First-principles data

| crystal | space group | system | theory | remark | result | experiment |
|---|---|---|---|---|---|---|
| HfZr27Ti26C54 | P-1 | - | r2SCAN | - | magnetic moment per atom 0.00 Bohr magnetons per atom | - |
| nordenskiöldine (CaSn(BO3)2) | - | - | r2SCAN | - | K_0 124 GPa | - |
| Co3Al2B2 | Cmmm, orthorhombic | - | r2SCAN | - | density 6.21 g/cm^3; energy above the convex hull of competing phases 44 meV/atom; cohesive energy of the solid 5.15 eV/atom; DOS(E_F) 0.30 per eV per atom | - |
| Bi7Ga16PS32 | I4, tetragonal | - | r²SCANh | - | computed fundamental gap including spin–orbit effects 2.38 eV; density 4.41 g/cm^3; energy above the convex hull of competing phases 25 meV/atom | - |
| Pd2B | Pnnm | (110) surface | RPBE | - | energy of hydrogen adsorption with the revised Perdew–Burke–Ernzerhof (RPBE) functional -0.14 eV; ΔE_ads(OH) at the RPBE level -0.41 eV; E_ads(H) − E_ads(OH) (RPBE) 0.27 eV | - |
| ZnAlSbTe | Pmm2, orthorhombic | (112) surface | r2SCAN | - | specific surface energy 0.46 J/m2 | - |
| Li8Te2O9 | P-1, triclinic | - | r2SCAN | - | magnetic moment per atom 0.00 Bohr magnetons per atom | - |
| Fe64GeSi63 | Pm-3m, cubic | no spin | r2SCAN | - | formation energy from the elements -0.26 eV/atom | - |
| TlTiWO5F | Ima2 | - | HSE06 | - | computed band gap 4.33 eV | - |
| Zn7PdIn16O32 | P-43m, cubic | - | r²SCANh | - | computed band gap 1.79 eV | - |
| ScSbO4 | Cmmm, orthorhombic | face: (3 1 1) | r²SCAN+rVV10 | - | surface energy weighted by Wulff facet area fractions 1.48 J/m2; relative area of the most exposed facet family in the Wulff construction 39 %; equilibrium morphology flatness 1.53; elongation of the equilibrium crystal habit 1.28; degree of sphericity of the equilibrium crystal habit 0.869; E_f of a 5 nm nanoparticle -2.470 eV/atom | - |
| Ba3CdTa2O9 | P-3m1, trigonal | - | r2SCAN | - | K_0 146 GPa | - |
| Bi15Mg32PO72 | P3, trigonal | - | r2SCAN | - | formation energy from the elements -2.06 eV/atom | - |
| BaCe2EuO6 | Pmn21 | - | HSE06 | - | computed smallest direct gap 1.46 eV; density 6.79 g/cm^3; energy above the convex hull of competing phases 56 meV/atom | - |
| RaSrV4N8 | P-31m, trigonal | - | r2SCAN | - | mean atomic volume 14.9 Å³/atom | - |
| Sr8Cr7MoO32 | P1, triclinic | (100) surface, no spin | r2SCAN | - | specific surface energy 0.38 J/m2 | - |
| cubic LaAlO3 | Pm-3m, cubic | - | HSE06 | - | computed smallest direct gap 5.03 eV; computed fundamental gap including spin–orbit effects 4.87 eV; density 6.59 g/cm^3; energy above the convex hull of competing phases -40 meV/atom | LaAlO3 (perovskite, R-3c): band gap 5.6 eV; LaAlO3 (pseudocubic perovskite, R-3c): density 6.51 g/cm³ (single crystal, 298 K); LaAlO3 (rhombohedral perovskite, R-3c): band gap 5.5 eV (single crystal, 300 K, VUV optical absorption) |
| wurtzite-derived orthorhombic ZnSnN2 | Pna21, orthorhombic | - | r2SCAN | - | mean atomic volume 13.5 Å³/atom | - |
| Gd3AlO6 | Cmc21, orthorhombic | F interstitial defect | r2SCAN | may include the filling of a band | binding energy of an extra fluorine atom to the host lattice 0.96 eV | - |
| Ba2In2O5 | Ima2, orthorhombic | start: HSE06 | G0W0@HSE06 with spin-orbit coupling | - | computed band gap 2.96 eV | optical gap 2.94 eV (at an unstated temperature, by diffuse reflectance spectroscopy, on a polycrystal) |
| FeNiPt6 | P4/mmm, tetragonal | - | r2SCAN | - | density 18.43 g/cm^3; energy above the convex hull of competing phases 17 meV/atom; cohesive energy of the solid 5.62 eV/atom; DOS(E_F) 0.92 per eV per atom | - |
| La3GaSe2 | Fddd, orthorhombic | neutral Ga monovacancy, Ga-rich | r²SCAN+rVV10 | - | energy of formation 1.46 eV | - |
| HgCd2Se2S | Imm2 | - | G0W0@r²SCAN | - | one-shot GW band gap 1.16 eV | - |
| monoclinic CaC2-III | - | - | HSE06 | - | computed band gap 3.54 eV | - |
| CaGeN | P4/nmm | (210) surface | r2SCAN | - | specific surface energy 0.72 J/m2 | - |
| KAg2Te2 | P21/m, monoclinic | (110) surface | r²SCAN+rVV10 | - | work function φ 4.44 eV | - |
| W15MnB16 | C2, monoclinic | - | r2SCAN | - | mean atomic volume 10.3 Å³/atom | - |
| KLaSi(CN2)4 | P21212, orthorhombic | - | r²SCAN+rVV10 | - | shear modulus μ 19 GPa; modulus of elasticity 50 GPa | - |
| CaNi2Al | Pmma, orthorhombic | - | r2SCAN | - | shear modulus μ 37 GPa; modulus of elasticity 95 GPa | - |
| Mg16Sn16SbP31 | C2 | - | r²SCANh | - | formation energy from the elements -0.41 eV/atom | - |
| Pt2Ge3 | Pnma | - | OFR2 | - | magnetic moment per atom 0.00 Bohr magnetons per atom | - |
| CsSmW2O8 | C2/c | neutral O vacancy | r2SCAN | 4f moments left out | M_tot(with vacancy) − M_tot(pristine) 0.00 Bohr magnetons | - |